DFT results

## copper aluminum ditelluride (space group I4̄2d, tetragonal), (110) face
HSE06, as a correction to r2SCAN results
electron affinity by HSE06: 3.25 eV
ionisation energy by HSE06 at the most stable face: 5.47 eV

## ZnGaPS (space group R3m, rhombohedral)
HSE06 results
magnetic moment: 0.00 μB/atom

## Hg₂₄Cd₇MoSe₃₂ (space group Cm, monoclinic)
r2SCAN+rVV10 results
magnetic moment: 0.00 μB/atom

## LiTiCoGe (space group F4̄3m, cubic)
PBEsol results
density: 6.48 g/cm³
energy above competing phases: -58 meV/atom

## La₃CuGeSe₇ (space group P6₃, hexagonal)
the study of doping limits (r2SCAN, against HSE06's band edges) results
n-type doping limit below the conduction-band bottom: 0.48 eV
p-type doping limit above the valence-band top: -0.06 eV
higher doping limit: 0.48 eV

## Nb₃Zn₃C (space group Fd3̄m, cubic), (111) face
r²SCAN results
surface energy: 2.25 J/m2

## ThNi₅ (space group P6/mmm, hexagonal)
r²SCAN results
mean energy of a set of vacancies: 1.38 eV

## Lu17Al6CrO36 (space group P1), (101) surface
r²SCAN results
remark: may be polar
surface energy: 1.80 J/m2

## TiSn₃O₈ (space group Immm, orthorhombic)
HSE06+D3 results
theoretical least direct gap: 3.96 eV
theoretical band gap with spin-orbit coupling: 3.92 eV
density: 6.46 g/cm³
energy above competing phases: 28 meV/atom

## CaZrGeO₅ (space group P1̄, triclinic)
r²SCAN results
shear modulus: 59 GPa
Young's modulus: 150 GPa

## Ba₂Pd₅Ge₄ (space group Cmce, orthorhombic)
r²SCAN results
magnetic moment: 0.00 μB/atom

## Sc₇ZrMo₁₂O₄₈ (space group P1, triclinic)
r²SCAN results
magnetic moment: 0.00 μB/atom

## CdI2-type silicon disulfide, point defect P_S
the study of a defect (r2SCAN+rVV10, against HSE06's band edges) results
defect's formation energy in mid-gap, under the growth that favours it: 1.67 eV

## ErBiTe3 (space group R3m), (11-20) surface, sites: 1
the study of adsorption in the RPA (on RPBE's orbitals and r2SCAN+rVV10's structures) results
adsorption energy of CO in the RPA: -0.51 eV

## PtIn16Ga15Sb32 (space group I-4m2)
r2SCAN+rVV10 results
density: 5.77 g/cm³
energy above competing phases: 48 meV/atom
cohesive energy: 3.04 eV/atom
states at Fermi level: 0.14 per eV per atom

## LiMnBO3 (space group P-6)
r2SCAN+U results
shear modulus: 33 GPa
Young's modulus: 89 GPa

## ScPt₂Si (space group Cmcm, orthorhombic)
r²SCAN results
surface energy of the lowest termination of the easiest face: 1.59 J/m²
work function of the lowest termination of the easiest face: 4.38 eV

## zinc blende cobalt(II) oxide
r2SCAN+U results
bulk modulus: 144 GPa
experiment: CoO (rock salt, Fm-3m): bulk modulus = 177.68 GPa (single crystal, 303 K, isothermal, Hill average, ultrasonic pulse)

## orthorhombic iron ditelluride, point defect Ag_Fe
r2SCAN, against HSE06's band edges results
defect's donor level, below the conduction-band bottom: 0.74 eV
defect's acceptor level, above the valence-band top: 0.61 eV
defect's deepest level, from the nearer band edge: 0.49 eV
peak of the defect's emission: 0.56 eV
defect's classical barrier to capture: 1.52 eV

## orthorhombic lutetium molybdate
HSE06 results
theoretical least direct gap: 5.55 eV
theoretical band gap with spin-orbit coupling: 5.48 eV

## MgMnN₂ (space group R3̄m, rhombohedral)
r2SCAN+rVV10 results
largest atomic moment: 2.55 μB
magnetisation: 0.00 T
lead of parallel spins over the best other order: -42 meV per magnetic atom

## Zn₂OS (space group I4̄2d, tetragonal)
HSE06 results
theoretical least direct gap: 2.59 eV

## Ti₂NCl₂ (space group P3̄m1, trigonal)
r²SCAN results
density: 3.81 g/cm³
cohesive energy: 5.24 eV/atom
states at Fermi level: 0.32 per eV per atom

## GdAl₄ (space group Imma, orthorhombic)
r2SCAN, from the Fermi surface results
mean plasma frequency: 3.33 eV

## K₃GdBr₃Cl₃ (space group R3, rhombohedral)
r2SCAN+rVV10 results
remark: the magnetic order is undecided
magnetic moment: 0.70 μB/atom

## RuIr₅ (space group Cmmm, orthorhombic), pH: 7
a Pourbaix diagram (r2SCAN, with tabulated energies of ions and oxides) results
driving force to decompose in water at pH 7 and 1.23 V: 2.08 eV per atom
share of its atoms other than O and H that dissolve or leave as gas at pH 7 and 1.23 V: 0.00 %
volume of the solids with oxygen that it turns into at pH 7 and 1.23 V, over its own: 2.3

## ThCo₂Ni₃ (space group Cmmm, orthorhombic)
r²SCAN results
magnetic moment: 0.57 μB/atom

## InAl₃As₄ (space group P4̄3m, cubic)
a search for surface states (r2SCAN) results
theoretical reach of empty surface states into the gap: 0.50 eV
theoretical reach of filled surface states into the gap: 0.01 eV
theoretical part of the gap that surface states fill: 0.51 eV

## Cu₅Au₆In (space group P2/m, monoclinic)
r²SCAN results
theoretical band gap: 0.00 eV

## Ga₂V₃O₈ (space group Cmce, orthorhombic)
r2SCAN+rVV10 results
bulk modulus: 176 GPa

## AgMg₂AlTe₄ (space group I4̄2m, tetragonal)
derived from HSE06, and from the study of doping limits (r2SCAN, against HSE06's band edges) results
span between the two doping limits: 1.17 eV

## lanthanum oxyorthosilicate (space group P2₁/c, monoclinic)
DD-r2SCANH with spin-orbit coupling results
excess of the least direct gap over the band gap by DD-r2SCANH: 0.06 eV